First-principles data

Crystal & Symmetry & Case & Functional & Remark & ΔH$_f$ [eV atom⁻¹] & lab value \\
\hline
GeIrPdSi & Pmn2$_1$ & - & LDA & doubtful: it includes the strain energy of another functional's geometry & -0.6 & - \\
AlB3N3Sb & P3m1 & - & LDA & - & -0.7 & - \\
TaC & P63/mmc & - & MACE-MPA-0 (machine-learned potential) & - & -0.4 & TaC (Fm-3m): formation enthalpy = -144.63 kJ/mol, or -0.74948 eV/atom (298 K) \\
Cd$_3$S$_3$Se$_2$Zn$_2$ & Cm & - & r2SCAN+D4 & doubtful: it includes the strain energy of another functional's geometry & -0.8 & - \\
PbSSnTe & R3m & - & PBE & doubtful: it includes the strain energy of another functional's geometry & -0.4 & - \\
KLaO$_6$Ru$_2$ & P4/mmm & - & MS2 & doubtful: it includes the strain energy of another functional's geometry & -1.8 & - \\
Co$_3$Fe$_4$Ni & P4/mmm & - & SCAN & doubtful: it includes the strain energy of another functional's geometry & -0.2 & - \\
2H-CSi & - & started as wurtzite & PW91 & doubtful: it includes the strain energy of another functional's geometry & -0.3 & CSi (F-43m): formation enthalpy = -73.1 kJ/mol (give or take 0.033, at 298 K) \\
HfN$_3$TaZr & P-3m1 & - & MACE-MPA-0 (machine-learned potential) & - & -1.5 & - \\
CN$_2$Ti$_2$W & P3m1 & - & PBEsol & - & -1.2 & - \\
TaMoS2Se2 & P3m1 & - & PET-OMAD-S (machine-learned potential) & doubtful: it includes the strain energy of another functional's geometry & -0.9 & - \\
CdSeTeZn & P3m1 & - & PBEsol & - & -0.5 & - \\